Relaxed structures from a DFT study of interstitial Mo in Si (Fd-3m)

They can include metastable forms and reference structures, such as a clean host or a free molecule. Learned potentials proposed many of the starting structures, and made any amorphous part.

A periodic cell (MoSi54, charge -2, net moment 2 μB), relaxed in DD-RSH-CAM:
55
Lattice="8.1665 -8.1665 0 8.1665 0 8.1665 0 -8.1665 8.1665" pbc="T T T"
Si 7.486 -6.117 2.034
Si 4.774 -3.401 2.038
Si 2.03 -0.696 2.016
Si 8.845 -10.21 3.405
Si 6.131 -7.493 3.408
Si 3.395 -4.758 3.409
Si 10.222 -6.11 4.743
Si 7.485 -3.402 4.747
Si 4.779 -0.658 4.745
Si 7.487 -8.854 4.778
Si 4.764 -6.125 4.759
Si 2.039 -3.397 4.779
Si 8.825 -12.948 6.121
Si 6.105 -10.236 6.121
Si 11.591 -10.181 6.119
Si 3.399 -7.489 6.131
Si 8.868 -7.467 6.117
Si 6.128 -4.762 6.131
Si 7.481 -11.576 7.478
Si 4.77 -8.849 7.484
Si 10.216 -8.837 7.474
Si 2.039 -6.121 7.485
Si 7.489 -6.131 7.485
Si 12.934 -6.121 7.482
Si 4.756 -3.403 7.485
Si 10.188 -3.378 7.491
Si 7.506 -0.707 7.49
Si 6.115 -12.939 8.836
Si 8.849 -10.207 8.839
Si 11.581 -7.475 8.834
Si 8.84 -15.649 8.852
Si 11.573 -12.939 8.865
Si 3.412 -10.214 8.855
Si 14.282 -10.206 8.854
Si 6.118 -7.48 8.865
Si 8.851 -4.767 8.852
Si 10.206 -11.569 10.196
Si 7.488 -8.847 10.196
Si 12.92 -8.849 10.205
Si 4.764 -6.125 10.206
Si 10.208 -6.133 10.202
Si 7.495 -3.39 10.184
Si 11.513 -15.699 11.52
Si 14.339 -12.892 11.526
Si 8.863 -12.933 11.576
Si 6.122 -10.186 11.578
Si 11.571 -10.232 11.579
Si 8.831 -7.485 11.578
Mo 12.931 -14.291 12.92
Si 12.917 -11.592 12.917
Si 10.21 -8.849 12.915
Si 7.473 -6.137 12.916
Si 8.846 -10.211 14.273
Si 14.345 -15.698 14.389
Si 11.509 -12.891 14.387

A periodic cell (MoSi54, charge +3, net moment 3 μB), relaxed in DD-RSH-CAM:
55
Lattice="8.1665 -8.1665 0 8.1665 0 8.1665 0 -8.1665 8.1665" pbc="T T T"
Si 1.98 -0.743 1.975
Si 7.477 -6.128 2.051
Si 4.758 -3.414 2.051
Si 8.848 -10.208 3.448
Si 6.12 -7.48 3.41
Si 3.405 -4.771 3.41
Si 7.474 -8.837 4.757
Si 4.764 -6.124 4.754
Si 10.16 -6.131 4.771
Si 2.053 -3.414 4.759
Si 7.47 -3.418 4.759
Si 4.758 -0.728 4.769
Si 8.852 -12.907 6.15
Si 6.149 -10.204 6.15
Si 3.411 -7.477 6.117
Si 6.116 -4.774 6.118
Si 11.542 -10.213 6.151
Si 8.839 -7.513 6.151
Si 7.498 -11.559 7.496
Si 10.193 -8.86 7.499
Si 4.763 -8.834 7.465
Si 2.058 -6.124 7.467
Si 7.471 -6.126 7.468
Si 12.93 -6.128 7.549
Si 4.765 -3.416 7.466
Si 10.144 -3.339 7.545
Si 7.552 -0.745 7.544
Si 8.851 -15.605 8.842
Si 11.552 -12.91 8.845
Si 3.451 -10.206 8.842
Si 14.244 -10.21 8.841
Si 6.142 -7.507 8.845
Si 8.844 -4.812 8.842
Si 6.148 -12.908 8.857
Si 8.844 -10.21 8.867
Si 11.543 -7.512 8.859
Si 7.55 -3.339 10.14
Si 10.205 -11.566 10.203
Si 7.488 -8.85 10.204
Si 12.936 -8.838 10.217
Si 4.763 -6.126 10.155
Si 10.216 -6.123 10.218
Si 11.504 -15.719 11.482
Si 14.36 -12.861 11.481
Si 8.847 -12.915 11.554
Si 6.139 -10.21 11.552
Si 11.554 -10.209 11.551
Si 8.846 -7.503 11.555
Mo 12.929 -14.291 12.937
Si 12.936 -11.524 12.933
Si 10.225 -8.834 12.924
Si 7.53 -6.122 12.936
Si 8.848 -10.21 14.234
Si 14.359 -15.722 14.355
Si 11.504 -12.858 14.354

A periodic cell (MoSi54, net moment 2 μB), relaxed in DD-RSH-CAM:
55
Lattice="8.1665 -8.1665 0 8.1665 0 8.1665 0 -8.1665 8.1665" pbc="T T T"
Si 7.472 -6.113 2.03
Si 4.774 -3.415 2.032
Si 2.032 -0.687 2.041
Si 8.845 -10.211 3.417
Si 6.125 -7.488 3.4
Si 3.401 -4.764 3.4
Si 7.482 -8.846 4.764
Si 4.764 -6.125 4.752
Si 10.181 -6.084 4.775
Si 2.044 -3.406 4.764
Si 7.486 -3.402 4.75
Si 4.801 -0.709 4.776
Si 8.839 -12.932 6.126
Si 6.124 -10.217 6.129
Si 11.568 -10.201 6.127
Si 3.403 -7.486 6.12
Si 8.855 -7.487 6.124
Si 6.124 -4.765 6.12
Si 12.932 -6.122 7.419
Si 7.483 -11.574 7.478
Si 4.769 -8.841 7.474
Si 10.214 -8.841 7.478
Si 2.048 -6.119 7.472
Si 7.479 -6.133 7.471
Si 4.757 -3.409 7.472
Si 10.158 -3.354 7.565
Si 7.535 -0.729 7.564
Si 6.107 -12.945 8.812
Si 11.565 -12.928 8.846
Si 8.848 -10.208 8.833
Si 6.128 -7.49 8.847
Si 11.588 -7.47 8.813
Si 8.863 -15.622 8.868
Si 3.431 -10.191 8.869
Si 14.263 -10.228 8.867
Si 8.828 -4.796 8.867
Si 10.205 -11.566 10.185
Si 7.49 -8.851 10.185
Si 12.92 -8.837 10.198
Si 4.764 -6.124 10.166
Si 10.22 -6.137 10.197
Si 7.493 -3.399 10.204
Si 11.55 -15.672 11.545
Si 14.308 -12.915 11.545
Si 8.85 -12.919 11.553
Si 6.137 -10.204 11.554
Si 11.557 -10.214 11.556
Si 8.843 -7.499 11.556
Si 12.895 -11.542 12.945
Si 10.207 -8.85 12.919
Si 7.513 -6.163 12.943
Mo 12.932 -14.29 12.976
Si 14.4 -15.765 14.349
Si 8.845 -10.21 14.285
Si 11.46 -12.817 14.35

A periodic cell (MoSi54), relaxed in DD-RSH-CAM:
55
Lattice="8.1665 -8.1665 0 8.1665 0 8.1665 0 -8.1665 8.1665" pbc="T T T"
Si 7.482 -6.114 2.046
Si 4.775 -3.408 2.047
Si 2.024 -0.7 2.025
Si 8.845 -10.211 3.424
Si 6.125 -7.487 3.411
Si 3.402 -4.765 3.411
Si 7.484 -8.847 4.771
Si 4.765 -6.124 4.765
Si 10.189 -6.095 4.752
Si 2.042 -3.404 4.771
Si 7.482 -3.405 4.751
Si 4.79 -0.696 4.75
Si 8.834 -12.936 6.125
Si 6.12 -10.223 6.125
Si 11.574 -10.195 6.122
Si 3.402 -7.487 6.129
Si 8.859 -7.481 6.123
Si 6.125 -4.764 6.13
Si 7.489 -11.567 7.477
Si 4.769 -8.849 7.477
Si 10.209 -8.846 7.475
Si 2.04 -6.121 7.478
Si 7.486 -6.133 7.478
Si 12.933 -6.122 7.522
Si 4.755 -3.402 7.477
Si 10.174 -3.369 7.524
Si 7.517 -0.717 7.524
Si 6.135 -12.92 8.845
Si 11.564 -12.928 8.848
Si 8.849 -10.207 8.838
Si 6.127 -7.492 8.848
Si 11.561 -7.494 8.846
Si 8.848 -15.632 8.859
Si 3.426 -10.207 8.859
Si 14.266 -10.214 8.859
Si 8.842 -4.787 8.858
Si 10.206 -11.565 10.186
Si 7.49 -8.85 10.186
Si 12.921 -8.844 10.213
Si 4.762 -6.127 10.171
Si 10.21 -6.135 10.212
Si 7.499 -3.389 10.192
Si 11.533 -15.684 11.523
Si 14.323 -12.904 11.526
Si 8.854 -12.913 11.559
Si 6.141 -10.199 11.56
Si 11.553 -10.218 11.562
Si 8.84 -7.505 11.561
Mo 12.933 -14.289 12.902
Si 12.906 -11.554 12.921
Si 10.211 -8.846 12.92
Si 7.506 -6.152 12.922
Si 8.845 -10.21 14.272
Si 14.338 -15.7 14.356
Si 11.522 -12.883 14.355

A periodic cell (MoSi54, charge -1, net moment 3 μB), relaxed in DD-RSH-CAM:
55
Lattice="8.1665 -8.1665 0 8.1665 0 8.1665 0 -8.1665 8.1665" pbc="T T T"
Si 7.474 -6.109 2.033
Si 4.779 -3.413 2.036
Si 2.03 -0.691 2.036
Si 8.844 -10.21 3.414
Si 6.128 -7.49 3.403
Si 3.398 -4.762 3.404
Si 7.482 -8.849 4.772
Si 4.765 -6.125 4.756
Si 10.205 -6.093 4.76
Si 2.044 -3.403 4.772
Si 7.49 -3.397 4.755
Si 4.794 -0.684 4.76
Si 8.835 -12.944 6.119
Si 6.108 -10.225 6.122
Si 11.584 -10.194 6.12
Si 3.399 -7.487 6.125
Si 8.86 -7.474 6.116
Si 6.128 -4.763 6.125
Si 12.929 -6.123 7.408
Si 7.481 -11.576 7.469
Si 4.766 -8.845 7.48
Si 10.215 -8.84 7.468
Si 2.042 -6.121 7.481
Si 7.486 -6.13 7.48
Si 4.761 -3.405 7.48
Si 10.17 -3.358 7.55
Si 7.522 -0.719 7.548
Si 6.104 -12.948 8.808
Si 8.848 -10.208 8.831
Si 11.59 -7.469 8.809
Si 8.854 -15.633 8.872
Si 11.565 -12.926 8.854
Si 3.424 -10.197 8.876
Si 14.271 -10.219 8.873
Si 6.13 -7.492 8.853
Si 8.838 -4.781 8.869
Si 10.202 -11.563 10.193
Si 7.494 -8.852 10.193
Si 12.915 -8.839 10.203
Si 4.764 -6.125 10.167
Si 10.219 -6.14 10.199
Si 7.494 -3.395 10.2
Si 11.539 -15.683 11.522
Si 14.318 -12.91 11.528
Si 8.855 -12.923 11.57
Si 6.132 -10.197 11.57
Si 11.563 -10.223 11.574
Si 8.84 -7.495 11.571
Si 12.902 -11.572 12.933
Si 10.206 -8.853 12.923
Si 7.493 -6.154 12.928
Mo 12.928 -14.292 12.961
Si 8.844 -10.207 14.293
Si 14.401 -15.761 14.351
Si 11.45 -12.827 14.357

A periodic cell (MoSi54, charge -1, net moment 1 μB), relaxed in DD-RSH-CAM with forces of up to 0.10 eV/Å left:
55
Lattice="8.1665 -8.1665 0 8.1665 0 8.1665 0 -8.1665 8.1665" pbc="T T T"
Si 7.482 -6.119 2.033
Si 4.769 -3.407 2.034
Si 2.031 -0.692 2.017
Si 8.845 -10.211 3.401
Si 6.133 -7.495 3.408
Si 3.393 -4.757 3.408
Si 7.485 -3.403 4.74
Si 7.492 -8.855 4.771
Si 4.764 -6.126 4.753
Si 10.196 -6.103 4.762
Si 2.034 -3.396 4.771
Si 4.785 -0.691 4.761
Si 8.839 -12.94 6.132
Si 6.116 -10.218 6.134
Si 11.578 -10.199 6.13
Si 3.398 -7.488 6.121
Si 8.855 -7.477 6.129
Si 6.127 -4.764 6.122
Si 7.483 -11.575 7.479
Si 4.764 -8.839 7.484
Si 10.216 -8.838 7.477
Si 2.049 -6.124 7.486
Si 7.477 -6.13 7.485
Si 12.937 -6.119 7.485
Si 4.76 -3.412 7.484
Si 10.178 -3.377 7.498
Si 7.512 -0.712 7.498
Si 8.842 -15.64 8.85
Si 6.117 -12.937 8.835
Si 3.416 -10.213 8.849
Si 8.848 -10.207 8.832
Si 14.276 -10.21 8.849
Si 11.582 -7.475 8.833
Si 8.846 -4.779 8.85
Si 11.573 -12.937 8.863
Si 6.117 -7.483 8.862
Si 10.204 -11.565 10.188
Si 7.492 -8.85 10.189
Si 12.925 -8.844 10.2
Si 4.765 -6.125 10.21
Si 10.211 -6.132 10.2
Si 7.492 -3.397 10.184
Si 11.524 -15.694 11.547
Si 8.857 -12.927 11.56
Si 14.332 -12.893 11.55
Si 6.128 -10.195 11.56
Si 11.565 -10.222 11.562
Si 8.836 -7.49 11.563
Mo 12.933 -14.29 12.922
Si 12.914 -11.557 12.932
Si 10.206 -8.85 12.911
Si 7.498 -6.143 12.932
Si 8.844 -10.212 14.273
Si 14.337 -15.698 14.38
Si 11.526 -12.884 14.379
